PBE run on LuBiAl2O6 (lutetium bismuth aluminum oxide) in Fm-3m, no. 225 finished: harmonic mean of the directional hole effective masses = 0.918 m_e
MACE-MPA-0 (machine-learned potential) run on MgPb4SSe4 in I4mm, no. 107 (remark: without LO-TO splitting) finished: maximum zone-center phonon frequency (no LO-TO splitting) = 250 cm⁻¹
PET-OMAD-S (machine-learned potential) run on LaAgW2O8 in C2/m (remark: without LO-TO splitting) finished: maximum zone-center phonon frequency (no LO-TO splitting) = 908 cm⁻¹
AM05 run on ZrN in P63/mmc, +0.5% uniaxial strain along [0001] (remark: doubtful) finished: average electron speed at the Fermi level = 4.755 10⁵ m/s
rVV10 run on SbNiSe3 in C2/m, no. 12, at 4.5 GPa finished: length of lattice vector a = 6.713 angstrom, b = 11.31 angstrom, c lattice constant = 6.261 angstrom, mass density = 6.328 g/cc, average nearest-neighbor distance = 2.497 angstrom
PBE run on HfTiS4 (hafnium titanium sulfide) in P21/m, no. 11 (remark: doubtful) finished: harmonic mean of the directional hole effective masses = 0.363 m_e
PBEsol run on Cr2FeRuN (chromium iron ruthenium nitride) in P4/mmm, no. 123 finished: mean atomic volume = 10.4 Å^3/atom
PET-MAD-S 1.6 (machine-learned potential) run on HfZr3O8 (hafnium zirconium oxide) in Amm2, no. 38, +1.5% biaxial strain in the (001) plane finished: energy difference ΔE with respect to the unstrained lattice = 8.829 meV atom⁻¹, average of the two in-plane principal stresses (tension taken as positive) = 8.202 GPa
PBEsol run on Hf2TiWO8 in Pmmm, +1.6% uniaxial strain along [100] finished: mean atomic volume = 11.7 Å^3/atom
PBEsol run on intermetallic Ta6AuAg in Pm-3, no. 200 finished: D(E) averaged from about 0.2 eV below to about 0.2 eV above E_F = 1.386 states/eV per atom
GW (G0W0@PBEsol) run on HfTi3O8 (hafnium titanium oxide) in P-4m2, no. 115, +6.75% shear strain between [110] and [001] (remark: doubtful: the cells may differ in a second way, such as a distortion that only some of them made, so their differences needn't come from the stated change) finished: theoretical direct band gap = 4.023 eV
PET-OMat-S (machine-learned potential) run on baddeleyite-type TiO2 in P21/c, no. 14, -1% biaxial strain in the (010) plane finished: mean atomic volume = 9.8 Å^3/atom [measured: unstrained TiO2 (P21/c): volume = 8.68 Å³/atom (diffraction)]
PBE+D3(BJ) run on WZ GaAs (remark: without LO-TO splitting) finished: maximum zone-center phonon frequency (no LO-TO splitting) = 259 cm⁻¹ [measured: GaAs (P63mc): highest zone-centre phonon = 267 cm⁻¹ (nanostructure, Raman scattering at room temperature)]
SevenNet-0 (machine-learned potential) run on CaMgGe (calcium magnesium germanide) in F-43m, no. 216 finished: VRH shear modulus G = 21.82 GPa, E_VRH = 55.59 GPa, c11 = 81.97 GPa, c12 = 20.38 GPa, c44 = 17.28 GPa, ν_VRH = 0.274
LDA run on TaNbC2 (tantalum niobium carbide) in R-3m, no. 166, -0.5% biaxial strain in the (0001) plane finished: strain perpendicular to the (0001) plane = 0.384 %
SevenNet-l3i5 (machine-learned potential) run on LaLuO3 (lanthanum lutetium oxide) in P3m1, no. 156 finished: mean atomic volume = 14.7 Å^3/atom